First-principles data

Ge3Sn4 (space group C2/m, #12) was studied in r2SCAN meta-GGA, where its formation enthalpy equals 0.27 eV per atom. MnCr3Te4 (space group P-42m, #111) was studied in DFT-LDA, where its bulk modulus equals 27 GPa. HfZrSn2S8 (space group C2/m) was studied in DFT-LDA, where its theoretical minimum vertical band gap equals 0.240 eV. NdPd2Ge2 (space group I4/mmm, #139) was studied in HSE06 hybrid DFT, where its density of electronic states g(E) within roughly 0.2 eV on either side of the Fermi level equals 1.109 states/eV per atom, its spin polarisation of the electronic states near the Fermi level equals 54.50 % and its max. atomic spin moment ms equals 3.491 μ_B. Within MACE-MPA-0 (machine-learned potential), Ni2AgAl4 (space group R-3m, #166) (remark: without LO-TO splitting) is found to have a highest Γ-point phonon frequency of 310 cm-1. Ti3AlN2 (space group P63/mmc, #194) was studied in SevenNet-l3i5 (machine-learned potential), where its volume equals 12.0 Å3/atom. Within HSE06 hybrid DFT, Cd2GeSiN4 (space group I-42m, #121) is found to have a theoretical minimum vertical band gap of 1.890 eV. Cu3Au-type VIr3 (at 2 GPa) was studied in DFT-LDA, where its theoretical E_gap equals 0.00 eV. Within PET-OMat-S (machine-learned potential), TlCuGa2Te4 (space group I-42m) is found to have a lowest optical-branch frequency at the BZ center (negative for an imaginary mode) of 20.18 cm-1. Within SG4, ZnHg2STe2 (space group P3m1, #156) is found to have a shear modulus (VRH average) of 13.45 GPa, a VRH Young's modulus of 36.76 GPa, an elastic stiffness constant C11 of 61.23 GPa, an elastic stiffness constant C12 of 35.22 GPa, an elastic stiffness constant C13 of 34.57 GPa and an elastic stiffness constant C33 of 86.14 GPa. Measurements on GdTaO4 (C2/c) find a saturation moment per atom of 1.147 μB (powder, saturating magnetisation at 2 K and 9 T). M-type gadolinium tantalate was studied in r2SCAN meta-GGA, where its total magnetic moment per atom equals 1.17 μ_B/atom. MgAg2SnSe4 (space group I-42m) (+1.5% biaxial strain in the (110) plane, other dimensions held) was studied in r2SCAN meta-GGA, where its energy relative to the unstrained structure equals 4.051 meV per atom and its mean in-plane stress σ∥ (positive = tensile) equals 1.575 GPa.